Computed values

* zinc blende BAs: r2SCAN0 maximum phonon frequency at Γ with the non-analytical term correction 731 cm-1, long-wavelength LO phonon frequency ω$_{LO}$ 731 cm-1 [observed: zone-centre LO phonon = 714 cm⁻¹ (zinc blende, Raman scattering)]
* dolomite (CaMg(CO$_{3}$)$_{2}$): r2SCAN+rVV10 total (electronic + ionic) dielectric constant 7.4 [observed: static permittivity = 6.8 (dolomite, at GHz frequency)]
* monoclinic NiP$_{2}$: optB86b-vdW formation energy from the elements -0.39 eV per atom [observed: formation enthalpy = -129.3 kJ/mol, or -0.4467 eV/atom (298 K, relative to white phosphorus)]
* KAg$_{2}$SbS$_{4}$ (I$\bar{4}$2m), based on the r²SCAN-rVV10 crystal structure: DD-RSH-CAM with spin-orbit coupling calculated minimum vertical gap between the valence and conduction bands 2.70 eV
* pyrite-type NiS2 (Pa-3): MS2 second-order elastic constant C$_{33}$ 195 GPa, second-order elastic constant C$_{44}$ 68.4 GPa, second-order elastic constant C$_{66}$ 68.4 GPa
* Cu2ZnGeSe4 (I-4): BLYP formation energy from the elements -0.40 eV per atom
* ErSi (Cmcm): revPBE atomic volume 21.4 Å³ per atom [observed: volume = 20.49 Å³/atom (diffraction)]
* spinel Co$_{3}$O$_{4}$: B3LYP (remark: without LO-TO splitting) ω$_{max}$(Γ) 715 cm-1 [observed: highest zone-centre phonon = 694 cm⁻¹ (spinel, powder, Raman spectroscopy)]